Simulation summary

yttrium tantalate in Cmc21, at 10 GPa; r²SCAN; V/N: 12.2 Å^3/atom [experiment: YTaO4 (P2/c) at ambient pressure: volume 12.21 Å³/atom (diffraction)]
cubic CsPbBr3 in Pm-3m; PBEsol; V/N: 40.6 Å^3/atom [experiment: volume 40.45 Å³/atom (diffraction)]
Ti2IrPdSi4 in Pm, -3% biaxial strain in the (001) plane; r²SCAN; V/N: 14.4 Å^3/atom
InBPAs in P3m1, -1.6% (10-10) biaxial strain; PET-OMAD-S (machine-learned potential); V/N: 18.7 Å^3/atom
Mo5Ti3CN7 in Cm, +1.2% (010) biaxial strain; PBE; V/N: 10.2 Å^3/atom
4H-silicon carbide, +3% (0001) biaxial strain; PET-OMAD-S+D3(BJ) (machine-learned potential); V/N: 10.7 Å^3/atom [experiment: unstrained SiC (R3m): volume 10.33 Å³/atom (diffraction)]
anti-Ruddlesden–Popper Bi2Ca4O, uniaxially strained by -3% along [001]; PBEsol; V/N: 25.4 Å^3/atom
zinc sulfide in P63mc, +2% (0001) biaxial strain; PBEsol; V/N: 19.8 Å^3/atom [experiment: unstrained ZnS (8-layer polytype, P63mc): volume 19.71 Å³/atom (diffraction)]
Al3NiPt in P3m1; PBE; V/N: 15.1 Å^3/atom
ReMo2WSe8 in Pmm2; rev-vdW-DF2; V/N: 20.4 Å^3/atom
lithium niobate in R-3c; PBEsol; V/N: 9.4 Å^3/atom [experiment: volume 10.29 Å³/atom (diffraction)]
Cu3CSe in Pmmm, +0.5% uniaxial strain along [100]; SevenNet-l3i5 (machine-learned potential); V/N: 14.1 Å^3/atom
NbWSSe3 in P3m1; PBE+D3(BJ); V/N: 19.8 Å^3/atom
CuZn5O6 in Cm; MACE-MPA-0 (machine-learned potential); V/N: 12.4 Å^3/atom
lithium lanthanum tungstate in I-4, -2% (001) biaxial strain; PET-OMAD-S (machine-learned potential); V/N: 13.2 Å^3/atom
In2Ga2AlN5 in R3m; SevenNet-0 (machine-learned potential); V/N: 10.9 Å^3/atom
AlInRu2Sc4 in Pmmm; PBE; V/N: 18.9 Å^3/atom
Tl2Ga2SeTe3 in Fmm2; PBEsol; V/N: 28.5 Å^3/atom
Al2InN3 in Cmc21; PET-MAD-S 1.6 (machine-learned potential); V/N: 11.9 Å^3/atom
HfGeSi2O8 in P3m1; PBEsol; V/N: 20.6 Å^3/atom
TiTa2NbCo8 in R3m, +0.8% uniaxial strain along [0001]; PBEsol; V/N: 12.1 Å^3/atom
GeSi5N8 in R-3m, -0.75% (0001) biaxial strain; GFN1-xTB (tight binding); V/N: 9.1 Å^3/atom
Ag2Cu3NiSn2 in Amm2, +1% biaxial strain in the (001) plane; PBEsol; V/N: 15.2 Å^3/atom
barium indium niobate in P4/mmm; SevenNet-l3i5 (machine-learned potential); V/N: 15.0 Å^3/atom
WTiO4 in Pnc2; PBEsol; V/N: 10.7 Å^3/atom
Bi3SbSe3Te3 in Cm; MACE-MPA-0 (machine-learned potential); V/N: 33.3 Å^3/atom
YScTa2O8 in P2; r²SCAN; V/N: 12.2 Å^3/atom
SnSiC2 in P63mc; SevenNet-l3i5 (machine-learned potential); V/N: 13.2 Å^3/atom
Ga2InScO6 in R3; SevenNet-l3i5 (machine-learned potential); V/N: 11.3 Å^3/atom
mercurous chloride in I4/mmm, -1% (100) biaxial strain; LDA; V/N: 25.0 Å^3/atom [experiment: unstrained HgCl (I4/mmm): volume 27.35 Å³/atom (diffraction)]
lanthanum tantalate in Cmmm; r²SCAN; V/N: 14.8 Å^3/atom [experiment: LaTaO4 (Cmc21): volume 13.72 Å³/atom (diffraction)]
CrTlRbF6 in Imma; PBE+U; V/N: 17.6 Å^3/atom